Simulation summary

K2EuGeSe5 (P21/c)
functional: revPBE+D3
calculated least direct gap: 0.19 eV
expt.: band gap = 1.84 eV (monoclinic)

NaCl-type BaTe
functional: DFT (r2SCAN)
volume: 44.4 Å³/atom
expt.: volume = 42.62 Å³/atom (diffraction)

Mn3B4 (Immm)
functional: hybrid DFT (HSE06)
remark: in its own antiferromagnetic order
magnetic moment: 0.00 μB/atom

CeSn3 (Pm-3m)
functional: vdW-DF3-opt2
volume: 25.8 Å³/atom
expt.: volume = 26.14 Å³/atom (diffraction)

β-UO3
functional: optB86b-vdW
formation energy: -3.06 eV/atom
expt.: formation enthalpy = -1225 kJ/mol (β, 298 K)

1T-SnSe2
functional: BLYP
remark: it relaxed far from the starting structure
lattice constant a: 3.978 Å
lattice constant c: 11.516 Å
expt.: a = 3.81, c = 6.14 Å (single crystal)

ilmenite-type NiTiO3
functional: DFT (PBEsol)
formation energy: -2.13 eV/atom
expt.: formation enthalpy = -1202.4 kJ/mol (298 K)

CrB-type NbB (Cmcm)
functional: SCAN
formation energy: -0.80 eV/atom

orthorhombic K3SbS4
functional: r2SCAN+rVV10
highest phonon at Γ with LO-TO splitting: 388 cm⁻¹

celestine (SrSO4)
functional: r2SCAN+D3
electronic permittivity: 2.70

Cs2AgSbCl6 double perovskite
functional: B3LYP
lattice constant a: 10.995 Å
expt.: a = 10.713 Å (powder X-ray diffraction)

CoB (Pnma)
functional: LAK
remark: in its own antiferromagnetic order
magnetic moment: 0.00 μB/atom